First-principles data

Crystal & Space group & System & Theory & Remark & Result & experimental value \\
\hline
Pt$_2$CuAl & I$\bar{4}$m2, No. 119 & - & PBEsol & - & lowest optical phonon at the zone centre (negative if imaginary) 115.5 cm⁻¹ & - \\
MoPt & P4/mmm, No. 123 & - & r2SCAN & - & lowest optical phonon at the zone centre (negative if imaginary) 129.9 cm⁻¹ & - \\
ordered LiIn$_{0.5}$Al$_{0.5}$ & Fm$\bar{3}$m, No. 225 & on the lattice of Li2AgAl & PBE & without LO-TO splitting & highest zone-center phonon frequency 395 cm⁻¹ & - \\
L12 MnPt$_3$ & Pm$\bar{3}$m, No. 221 & - & PBEsol & doubtful: it includes the strain energy of another functional's geometry & formation energy -0.31 eV per atom & - \\
δ′-NbN & - & - & PBEsol & - & volume 10.4 Å³ per atom & volume 10.55 Å³/atom (diffraction) \\
NbSiC$_2$ & P6$_3$mc, No. 186 & - & optB88-vdW & - & bulk modulus 187 GPa & - \\
ordered Ge$_{0.75}$Si$_{0.25}$ & P$\bar{4}$m2, No. 115 & -1% biaxial strain in the (100) plane & PET-MAD-S 1.6 (machine-learned potential) & - & lowest optical phonon at the zone centre (negative if imaginary) 91.59 cm⁻¹ & - \\
ordered Mg$_{0.5}$Zn$_{0.5}$Te & P3m1, No. 156 & +0.8% biaxial strain in the (0001) plane & PBEsol & - & calculated band gap 1.22 eV & - \\
LaScSi$_2$O$_7$ & C2, No. 5 & - & PBE0 & - & calculated smallest direct gap 7.353 eV & - \\
LuTaO$_4$ & P$\bar{4}$m2, No. 115 & - & PET-OMAD-S+D3(BJ) (machine-learned potential) & - & volume 10.8 Å³ per atom & LuTaO4 (P2/c): volume 11.92 Å³/atom (diffraction) \\
Cd & Fm-3m & - & PBEsol & - & density 8.904 g/cm³; mean distance to the nearest neighbour 3.095 Å; lattice constant a 4.377 Å; mean distance from the Cd site to its 12 nearest neighbours 3.095 Å & Cd (hexagonal, P63/mmc): density 8.65 g/cm³ (298 K) \\
trigonal Se & - & -2.25% uniaxial strain along [11-20] & r²SCAN+D3(BJ) & - & volume 26.7 Å³ per atom & unstrained Se (P3221): volume 27.10 Å³/atom (diffraction) \\
Na$_2$MgSe$_2$ & Ibam, No. 72 & -2.4% uniaxial strain along [001] & PBEsol & - & longest distance from Se to its first shell of neighbours 3.237 Å; mean transverse strain 0.517 % & - \\
rutile IrO$_2$ & - & +1.5% biaxial strain in the (001) plane & PBEsol & without LO-TO splitting & highest zone-center phonon frequency 726 cm⁻¹ & unstrained IrO2 (rutile, P42/mnm): highest zone-centre phonon 752 cm⁻¹ (A1g, highest of Raman-active modes only, Raman scattering) \\
MoAs2 & I4/mmm & - & LDA (VWN)+SOC & doubtful & mean Fermi velocity 5.583 10⁵ m/s & - \\
Si6C5Ge & P3m1 & - & rev-vdW-DF2 & - & density of states within about 0.4 eV of the Fermi level 0.149 states/eV per atom & - \\
TaWSe2Te2 & P3m1 & - & PBE & - & density of states within about 0.2 eV of the Fermi level 0.504 states/eV per atom & - \\
Pd$_3$TeO$_6$ & R3, No. 146 & - & PBEsol & doubtful: the cell is unstable against strain in DFT & elastic constant C11 194.4 GPa; elastic constant C12 174.9 GPa; elastic constant C13 147.0 GPa; elastic constant C33 154.6 GPa; elastic constant C44 -19.03 GPa & - \\
ordered W$_{0.25}$Mo$_{0.75}$S$_2$ & Pmm2, No. 25 & -3% biaxial strain in the (010) plane & GFN1-xTB (tight binding) & doubtful: it relaxed to a cell whose proportions differ from the given one's by over 8% & energy relative to the unstrained cell 20.86 meV/atom; mean in-plane stress, positive in tension -6.675 GPa & - \\
LaYTa$_2$O$_8$ & C2, No. 5 & - & HSE06@PBE & - & calculated band gap 5.90 eV & - \\
zinc-blende InP & F-43m & - & LDA & - & calculated smallest direct gap 0.588 eV & band gap 1.35 eV (sphalerite, at Γ) \\
InBSb$_2$ & R3m, No. 160 & - & WC & - & calculated band gap 0.00 eV & - \\
GaAl$_2$Sb$_3$ & P3m1, No. 156 & - & LDA & - & calculated smallest direct gap 0.285 eV & - \\
ordered Mg$_{0.75}$Zn$_{0.25}$O & Pm$\bar{3}$m, No. 221 & - & PBE & - & static dielectric constant 13.8 & - \\
VW$_2$NbS$_8$ & Pmm2, No. 25 & +1.5% biaxial strain in the (010) plane & PBE+D3(BJ) & - & energy relative to the unstrained cell 6.013 meV/atom; mean in-plane stress, positive in tension 3.656 GPa & - \\
TaNb3C4 & Cmmm & -1% biaxial strain in the (001) plane & PBE & - & lattice constant a 6.273 Å; lattice constant b 8.877 Å; lattice constant c 3.188 Å; density 9.498 g/cm³; mean distance to the nearest neighbour 2.217 Å; shortest distance from C to its first shell of neighbours 2.211 Å & - \\
Si$_{15}$C & Amm2, No. 38 & - & PBE & - & density 2.373 g/cm³; mean distance to the nearest neighbour 2.249 Å; lattice constant a 3.773 Å; lattice constant b 15.08 Å; lattice constant c 10.66 Å; mean distance from the Si site to its first shell of neighbours 2.328 Å & - \\
AlSi3 & P-6m2 & - & PBE & - & volume 14.9 Å³ per atom & - \\
GeBi$_2$I$_2$ & R$\bar{3}$m, No. 166 & +2.4% biaxial strain in the (0001) plane, other dimensions held & PBE+D3(BJ) & doubtful & density of states within about 0.2 eV of the Fermi level 0.042 states/eV per atom & - \\
zinc-blende GaP & F-43m & +3% shear strain between [110] and [001] & HSE06@PBE & - & calculated band gap 2.07 eV & unstrained GaP (F-43m): band gap 2.24 eV (300 K) \\
RuIrSi$_4$ & R$\bar{3}$m, No. 166 & +1% biaxial strain in the (0001) plane & PBEsol & - & density of states within about 0.2 eV of the Fermi level 0.535 states/eV per atom & - \\
Ru2PtNi9 & P4/mmm & - & PET-OMat-S (machine-learned potential) & without LO-TO splitting & highest zone-center phonon frequency 256 cm⁻¹ & - \\